| compound | space group | case | theory | remark | calculated electronic band gap [eV] | lab value |
|---|---|---|---|---|---|---|
| L11 PdAg | - | - | r2SCAN meta-GGA | - | 0.00 | - |
| MgAl2S4 | I-4 | - | HSE06 hybrid DFT | - | 4.44 | MgAl2S4 (Pnma): band gap 4.14 eV (single crystal, 300 K, optical energy gap) |
| NiSeO3 | Pnma | - | r2SCAN+U+rVV10 | - | 3.40 | - |
| YNb2O5N | P1 | - | HSE06 hybrid DFT | - | 3.64 | - |
| Rb3ZnH5 | I4/mcm | - | HSE06 hybrid DFT | - | 4.32 | - |
| CsAsCl4 | Pbcm | - | HSE06 hybrid DFT | - | 4.17 | - |
| Ca3Mg2Ni13 | R-3m | - | r2SCAN meta-GGA | - | 0.00 | - |
| KMgP | P4/nmm | - | r2SCAN meta-GGA | - | 2.30 | - |
| SrSnS3 | Pnma | - | HSE06+D3 | - | 1.63 | - |
| ZnSb2O5 | Pbca | - | HSE06 hybrid DFT | - | 2.55 | - |
| Ba3Hf2O7 | I4/mmm | - | HSE06 hybrid DFT | - | 5.18 | - |
| CuAuAl2S4 | I-42m | - | HSE06 hybrid DFT | - | 2.15 | - |
| HgGa2Se3 | Pmma | start: HSE06 | GW (G0W0@HSE06) | - | 1.19 | - |
| Ho2O2Te | I4/mmm | - | GW (G0W0@HSE06) | 4f levels left out | 2.31 | - |
| Mg5TeS4 | I4/mmm | - | HSE06 hybrid DFT | - | 2.39 | - |
| ErCrF6 | Fm-3m | - | r2SCAN meta-GGA | 4f levels left out | 3.53 | - |
| Sc2TiO5 | Cmc21 | - | r2SCAN meta-GGA | - | 3.72 | - |
| Rb2Th(AsO4)2 | P2_1/c | - | HSE06 hybrid DFT | - | 6.23 | - |
| Y3ScO6 | Ia-3 | - | HSE06 hybrid DFT | - | 5.37 | - |
| CdGa4P4S | R3m | - | HSE06 hybrid DFT | - | 2.36 | - |
| KAs4O6(N3) | P6/mmm | - | HSE06 hybrid DFT | - | 4.12 | - |
| K2Sn2O3 | I2_13 | - | r2SCAN+rVV10 | - | 1.36 | - |
| Zn2As2O7 | Fd-3m | - | HSE06 hybrid DFT | - | 2.67 | - |
| (S8)3(AsI3) | R3m | - | HSE06 hybrid DFT | - | 2.87 | band gap 2.31 eV |
| Sr3P6O6N8 | P-3 | - | r2SCAN meta-GGA | - | 5.13 | - |
| CS2O3F2 | P3121 | - | HSE06 hybrid DFT | - | 4.05 | - |
| Li2MgZnN2 | R3m | - | r2SCAN meta-GGA | - | 1.88 | - |
| K2S2O7 | C2/c | - | r2SCAN meta-GGA | - | 6.28 | - |
| K4Mg3H10 | I4/mmm | - | HSE06 hybrid DFT | - | 4.17 | - |
| La3Al5O12 | Ia-3d | - | HSE06 hybrid DFT | - | 5.24 | - |
| LiBaAgAs2 | I-4m2 | - | HSE06 with spin-orbit coupling | - | 0.00 | - |
| AgIn2AsTe2 | I-4m2 | - | HSE06 hybrid DFT | - | 0.52 | - |